Calculations on chalcopyrite CuAlS2 with HSE yield a calculated smallest direct gap of 2.820 eV. In experiments on it, the band gap is 3.5 eV (chalcopyrite).
Calculations on antiperovskite Sc3InN (space group Pm-3m) with GGA-PBE yield an energy of formation of -1.12 eV per atom.
With EAM (force field), we obtain for B11 ZrAg (space group P4/nmm) (-1.5% biaxial strain in the (100) plane, other dimensions held) an energy relative to the unstrained cell of 6.591 meV/atom and a mean in-plane stress, positive in tension of -3.564 GPa.
Calculations on SnSSe (space group Cm) (-2.4% biaxial strain in the (100) plane) with PBE+D3(BJ) yield an energy relative to the unstrained cell of 7.224 meV/atom and a mean in-plane stress, positive in tension of -2.067 GPa.
With GGA-PBE, we obtain for AuGaTe2 (space group P4/nmm) (+3% biaxial strain in the (001) plane) a lattice constant a of 4.261 Å, a lattice constant c of 11.47 Å, a density of 8.323 g/cm³, a mean distance to the nearest neighbour of 2.856 Å, a shortest distance from Ga to its first shell of neighbours of 2.859 Å and a longest distance from Ga to its first shell of neighbours of 3.013 Å.
Calculations on VSi (space group Amm2) (-1% uniaxial strain along [001]) with GGA-PBE yield a longest distance from Si to its first shell of neighbours of 3.009 Å.
Calculations on Al2NP (space group Ima2) with r2SCAN+D3(BJ) yield an energy of formation of -0.85 eV per atom.
With r²SCAN, we obtain for MoCrO4 (space group Cmm2) (+2% uniaxial strain along [100]) a net moment of 0.00 μB per atom.
Calculations on LuFeCrO4 (space group R3m) with CHGNet 0.3.0 (machine-learned potential) yield an elastic constant C44 of 35.42 GPa, a Poisson's ratio (Hill average) of 0.391, a longitudinal speed of sound in a polycrystal of 5.064 km/s, a transverse speed of sound in a polycrystal of 2.147 km/s and an elastic Debye temperature of 309.8 K.
Calculations on Mo3Ru3Ge2Si (space group P-6) with LAK yield a density of states within about 0.2 eV of the Fermi level of 0.989 states/eV per atom.
With PET-OMat-S+D3(BJ) (machine-learned potential), we obtain for CaMg2PBi (space group P3m1) a bulk modulus of 49 GPa.
With vdW-DF-C09, we obtain for antifluorite Mg2Sn (space group Fm-3m) a volume of 25.8 Å³ per atom. Experimentally, it has a volume of 25.80 Å³/atom (diffraction).
Calculations on YFe4Co3O12 (space group Im-3) with PBE+U yield a volume of 10.4 Å³ per atom.
With HSEsol, we obtain for Sn3Bi2 (space group Pn-3m) a calculated band gap of 0.00 eV.
Calculations on Zr4Bi5P3 (space group Pm) with PET-OMat-S (machine-learned potential) yield an energy of formation of -0.46 eV per atom.
With GW (G₀W₀@PBE), we obtain for TiSnS4 (space group P3m1) a calculated band gap of 1.25 eV.